Computed values

crystal & space group & method & remark & net magnetization [μ_B/atom] & observed \\
\hline
6H-B Ba$_3$NiSb$_2$O$_9$ & - & GGA-PBE & in its own antiferromagnetic order & 0.00 & - \\
kagome CsTi$_3$Bi$_5$ & - & r²SCAN & - & 0.00 & - \\
B2 YRh & Pm-3m, #221 & HSE06+D3 & - & 0.00 & - \\
1T-vanadium diselenide & P-3m1, #164 & revPBE & in its own antiferromagnetic order & 0.00 & - \\
MgZn2-type ScOs$_2$ & - & RPBE & - & 0.00 & - \\
nickel carbonate & R-3c, #167 & vdW-DF2 & in its own antiferromagnetic order & 0.00 & - \\
C15 ZrMo2 & Fd-3m & optB86b-vdW & - & 0.00 & - \\
Cu2MnIn & Fm-3m & revPBE+D3 & - & 0.92 & saturation moment per atom 1.01 μB (L2_1 (Heusler), per Mn atom, from saturation magnetisation at 0 K, magnetic measurements) \\
Cr$_5$Ge$_3$ & I4/mcm, #140 & r2SCAN+D3 & in its own antiferromagnetic order & 0.00 & - \\
zircon-type ytterbium orthovanadate & - & r2SCAN0 & - & 0.17 & - \\
orthoferrite SmFeO$_3$ & - & B3LYP & in its own antiferromagnetic order; 4f moments left out & 0.00 & saturation moment per atom 0.0082 μB (orthoferrite, in a saturating field, weak ferromagnetic moment of canted antiferromagnet) \\
ZrAu$_2$ & I4/mmm, #139 & vdW-DF-cx & - & 0.00 & - \\
rock-salt manganese(II) oxide & Fm-3m, #225 & vdW-DF-cx & in its own antiferromagnetic order & 0.00 & - \\
C15 YFe$_2$ & Fd-3m, #227 & optB86b-vdW & - & 0.98 & saturation moment per atom 0.967 μB (0 K) \\
spinel CdCr2O4 & Fd-3m & B3LYP & in its own antiferromagnetic order & 0.00 & - \\
cubic elpasolite Cs$_2$KMnF$_6$ & - & RPBE & - & 0.40 & - \\
CuAl2-type dimanganese boride & - & r²SCAN & - & 0.03 & - \\
δ3-molybdenum mononitride & - & BLYP & - & 0.00 & - \\
barium nickel tungstate & Fm-3m, #225 & HSEsol & in its own antiferromagnetic order & 0.00 & - \\
EuZn$_2$P$_2$ & P-3m1, #164 & LAK & - & 1.40 & saturation moment per atom 1.36 μB (trigonal CaAl2Si2-type, single crystal, 2 K, SQUID magnetisation isotherm) \\
delta-TiH2 & Fm-3m & GGA-PBE & - & 0.00 & - \\
molybdenum oxydichloride & C2/m, #12 & HSE06 & in its own antiferromagnetic order & 0.00 & - \\
hcp yttrium & P6$_3$/mmc, #194 & RPBE & - & 0.00 & - \\
β-pyrochlore RbOs$_2$O$_6$ & - & LAK & in its own antiferromagnetic order & 0.00 & - \\